Task: estimate the rigid-ion Morse (force field) result for O8Ti3Zr (space group C222, no. 21).
Answer: V/N 12.1 Å³ per atom

Q: What does PET-OMat-S (machine-learned potential) give for Na2Cu2MoO6 (space group C2)?
A: The minimum optical phonon frequency ω_min at the Γ point (imaginary modes negative) is 49.14 cm-1.

Task: estimate the r2SCAN+SOC result for TaZn2 (space group Fd-3m, no. 227).
Answer: V/N 14.5 Å³ per atom

Task: estimate the vdW-DF-C09 result for TiSiN2O (space group Cc).
Answer: V/N 14.0 Å³ per atom

Q: What does PBEsol give for AsBInSb (space group R3m, no. 160) (at 1 GPa)?
A: The DOS within ~0.2 eV of E_F is 0.344 states/eV per atom.

Experimentally, AlTaO4 (C2/m) at ambient pressure has a volume of 11.73 Å³/atom (diffraction).
Task: estimate the r2SCAN result for AlTaO4 (space group Cmc21) (at 10 GPa).
Answer: V/N 11.2 Å³ per atom

Task: estimate the LDA result for Ge2HfTi (space group Pmma, no. 51) (-0.75% biaxial strain in the (001) plane).
Answer: V/N 16.5 Å³ per atom

Task: estimate the rSCAN result for a two-dimensional (2D) nanosheet of S8Sn3Ti (on the lattice of ZrSn3S8).
Answer: electron affinity 6.11 eV

Q: What does LDA give for AlAsInSb (space group P3m1, no. 156) (+0.75% biaxial strain in the (10-10) plane)?
A: The minimum optical phonon frequency ω_min at the Γ point (imaginary modes negative) is 44.38 cm-1.

When BaTiO3 (P4mm) is measured, the density is 6.02 g/cm³ (perovskite) and a = 3.99, c = 4.03 Å (tetragonal perovskite, 298 K, diffraction).
Task: estimate the PBE result for tetragonal barium titanate (space group P4mm, no. 99).
Answer: D_calc 5.767 g/cm³, average nearest-neighbor distance ⟨d_NN⟩ 2.094 angstrom, a 3.997 angstrom, unit cell dimension c 4.203 angstrom and minimum distance from Ti to any other atom 1.821 angstrom

Q: What does MACE-MPA-0 (machine-learned potential) give for C2GeSn (space group R3m, no. 160)?
A: The V/N is 15.1 Å³ per atom.

Q: What does SevenNet-l3i5 (machine-learned potential) give for CdHg4Se5 (space group Imm2, no. 44)?
A: The V/N is 30.7 Å³ per atom.

As measured, TiO2 (anatase, I41/amd) at ambient pressure has a smallest direct gap of 3.98 eV (experiment quoted from earlier work).
Q: What does PBE+SOC give for titanium dioxide (space group P6_222, no. 180) (at 6 GPa)?
A: The calculated minimum direct energy gap is 3.795 eV.

Task: estimate the LDA result for Al2Ge2KLa (space group Pmm2, no. 25) (remark: doubtful: it includes the strain energy of another functional's geometry).
Answer: formation enthalpy -0.34 eV atom⁻¹

Task: estimate the AM05 result for S4SnV (space group Cmmm, no. 65) (at 0.5 GPa).
Answer: V/N 20.5 Å³ per atom

Q: What does PBE give for MgO4Zn3 (space group P3m1, no. 156) (-1% biaxial strain in the (0001) plane) (remark: without LO-TO splitting)?
A: The maximum zone-center phonon frequency (no LO-TO splitting) is 581 cm-1.

Task: estimate the PBEsol result for Al5Co2Cu2Ni (space group P4mm, no. 99) (+1.5% biaxial strain in the (001) plane, other dimensions held).
Answer: DOS within ~0.2 eV of E_F 0.368 states/eV per atom, near-E_F spin polarization 11.09 %, maximum atom-resolved spin moment 0.471 μ_B and direction-averaged in-plane stress σ_ip (positive for tension) 4.990 GPa

Q: What does PBE give for N2NaNb (space group R-3m, no. 166)?
A: The calculated bandgap energy is 1.03 eV.

Task: estimate the PBE result for HfOS (space group P213).
Answer: G_VRH 57.76 GPa, modulus of elasticity (Hill average) 152.0 GPa, elastic tensor component C11 214.6 GPa, elastic tensor component C12 99.37 GPa and elastic tensor component C44 57.86 GPa

Task: estimate the r2SCAN result for a sheet of MoSeTe.
Answer: electron affinity 3.89 eV

Q: What does PET-OMat-S (machine-learned potential) give for Ge2PbSn (space group P-4m2, no. 115)?
A: The G_VRH is 22.40 GPa, the modulus of elasticity (Hill average) is 56.79 GPa, the elastic tensor component C11 is 76.26 GPa, the elastic tensor component C12 is 15.87 GPa, the elastic tensor component C13 is 30.66 GPa and the elastic tensor component C33 is 59.99 GPa.

Q: What does GFN1-xTB (tight binding) give for AlGa3In2P6 (space group P3m1, no. 156)?
A: The bulk modulus B_0 is 71 GPa.

Task: estimate the PBEsol result for O8SiSn3 (space group R-3, no. 148) (+2.4% biaxial strain in the (0001) plane, other dimensions held) (remark: without LO-TO splitting).
Answer: maximum zone-center phonon frequency (no LO-TO splitting) 669 cm-1

Task: estimate the PBE result for AgAlAsCo (space group Pm, no. 6) (-0.75% biaxial strain in the (001) plane).
Answer: DOS within ~0.2 eV of E_F 0.568 states/eV per atom, strain energy per atom 0.620 meV atom⁻¹ and direction-averaged in-plane stress σ_ip (positive for tension) -0.962 GPa

Task: estimate the PBE result for Ge2MgO6Zn (space group Cm, no. 8).
Answer: formation enthalpy -1.80 eV atom⁻¹

Q: What does HSE06@PBE give for GeO2Sn (space group P4/nmm, no. 129) (-1.5% biaxial strain in the (001) plane)?
A: The calculated bandgap energy is 1.05 eV.

Measurements on HfS2 (1T, P-3m1) find a highest zone-centre phonon of 340.2 cm⁻¹ (300 K, Raman scattering).
Q: What does PBE give for hafnium disulfide (space group Fd-3m, no. 227) (remark: without LO-TO splitting)?
A: The maximum zone-center phonon frequency (no LO-TO splitting) is 324 cm-1.

Task: estimate the PBE result for NaNbO3 (space group R3m).
Answer: minimum optical phonon frequency ω_min at the Γ point (imaginary modes negative) 90.17 cm-1, average ε_∞ 5.138, n_avg (long-wavelength limit, mean over directions) 2.267 and refractive index difference n_e − n_o -0.107

Task: estimate the r2SCAN result for SiV (space group F-43m, no. 216).
Answer: net spin moment 0.50 Bohr magnetons per atom

Task: estimate the PET-OMAD-S+D3(BJ) (machine-learned potential) result for HfO8TiZr2 (space group I-42m, no. 121) (+1% biaxial strain in the (100) plane).
Answer: V/N 10.8 Å³ per atom

Task: estimate the PBEsol result for a two-dimensional (2D) nanosheet of germanium carbide (+0.8% uniaxial strain along a shortest lattice vector).
Answer: minimum optical phonon frequency ω_min at the Γ point (imaginary modes negative) 286.4 cm-1

Q: What does PET-MAD-S 1.6 (machine-learned potential) give for RuW (space group P4/mmm, no. 123)?
A: The minimum optical phonon frequency ω_min at the Γ point (imaginary modes negative) is 127.2 cm-1.